Calculated properties

orthorhombic CaMgSSe in #38 by TM → formation energy -1.69 eV atom⁻¹
tetragonal AgAlTi$_2$ in #123 by LDA → atomic volume 15.5 Å³ per atom
monoclinic Ca$_2$MgSe$_3$Te$_3$Y$_3$ in #8 by r2SCAN+SOC → near-Fermi-level density of states (DOS, window half-width ≈ 0.4 eV) 0.425 states/eV per atom
orthorhombic CuHfIr in #63 by HSE12+SOC → atomic volume 16.1 Å³ per atom
Au3Cu2Ag in C2/m by HSEsol → calculated bandgap 0.00 eV
tetragonal O$_4$Sc$_4$Ti in #87, keeping the Sc$_4$TiN$_4$ lattice by LDA → near-Fermi-level density of states (DOS, window half-width ≈ 0.2 eV) 0.656 states/eV per atom
rhombohedral CdPb$_3$S$_2$Se$_2$ in #166 by HSE06 → calculated minimum vertical band gap 1.081 eV
r-BN in R3m, +2% uniaxial strain along [11-20] by r2SCAN+rVV10 → lowest optical phonon frequency at Γ (imaginary shown as negative) 764.3 cm-1, average lattice thermal conductivity at room temperature 355.7 W m⁻¹ K⁻¹, κ$_{lat}$ ⊥ c at room temperature 527.2 W m⁻¹ K⁻¹, directionally averaged lattice thermal conductivity at room temperature without isotope scattering 416.5 W m⁻¹ K⁻¹; vs lab value: unstrained BN (P63/mmc): thermal conductivity = 390 W/(m K) (polycrystal, in the basal plane, 295 K, steady state); unstrained BN (cubic, F-43m): thermal conductivity = 740 W/(m K) (296 K)
Ti5Al in Cmmm by TM → near-Fermi-level density of states (DOS, window half-width ≈ 0.4 eV) 1.246 states/eV per atom
triclinic BiCuO$_8$W$_2$ in #1 by r²SCAN → lowest optical phonon frequency at Γ (imaginary shown as negative) 41.80 cm-1
cubic AuCsIRb in #216 by OFR2 → m$_e$* 0.41 m_e
RuNiGe2 in Fm-3m by PET-OMat-S (machine-learned potential) → elastic constant C$_{11}$ 142.1 GPa, elastic constant C$_{12}$ 157.3 GPa, elastic constant C$_{44}$ 11.52 GPa
delta′-NbN in P63/mmc, +1.5% uniaxial strain along [1-100] by MN15-L → near-Fermi-level density of states (DOS, window half-width ≈ 0.2 eV) 0.187 states/eV per atom, average band velocity magnitude at E$_F$ 4.769 10⁵ m/s
orthorhombic BiIZn in #63, +1.6% axial strain in the [001] direction by LDA → lowest optical phonon frequency at Γ (imaginary shown as negative) 10.59 cm-1
tetragonal MgNiSc in #107 by LDA → atomic volume 16.9 Å³ per atom
rhombohedral AsCl$_6$K$_2$Tl in #146 by optB88-vdW → calculated bandgap 2.32 eV